crystal; symmetry; case; method; remark; result; experiment
AsBGa4N4; R3m; pressurized to 1 GPa; LDA; -; density of states within about 0.2 eV of the Fermi level 0.120 states/eV per atom; -
hexagonal Ge2Sb2Te5; P-3m1; +1.5% shear strain between [1-100] and [0001]; rev-vdW-DF2; doubtful: the k-mesh, or the interpolation on it, may be too coarse; density of states within about 0.2 eV of the Fermi level 0.111 states/eV per atom; -
Ru3Ga; Pm-3m; -; revTPSS; -; "density of states within about 0.2 eV of the Fermi level 1.464 states/eV per atom; mean Fermi velocity 2.764 10⁵ m/s"; -
MoReS3Se; P3m1; pressurized to 4 GPa; rev-vdW-DF2; doubtful: the average over energy may be far from the value at the Fermi level itself, and can even change the other way; density of states within about 0.2 eV of the Fermi level 0.564 states/eV per atom; -
Rh2SnZr; Fm-3m; same cell size and shape as ZrCo2Sn; PBEsol; -; "density of states within about 0.2 eV of the Fermi level 0.860 states/eV per atom; mean Fermi velocity 2.987 10⁵ m/s"; -
YNi2Ga; P63/mmc; -; r²SCAN; -; density of states within about 0.2 eV of the Fermi level 0.549 states/eV per atom; -
Cu3Pd4Pt; Pmmm; -; r²SCAN; -; density of states within about 0.2 eV of the Fermi level 0.798 states/eV per atom; -
γ′-trinickel aluminide; Pm-3m; -; WC; doubtful: the smearing may have much effect on the result; "density of states within about 0.2 eV of the Fermi level 1.082 states/eV per atom; mean Fermi velocity 2.175 10⁵ m/s; spin polarisation near the Fermi level -16.55 %; largest spin moment on one atom 0.142 μB"; ordered moment 0.075 μB (cubic Cu3Au type (L1_2), for Ni, magnetisation)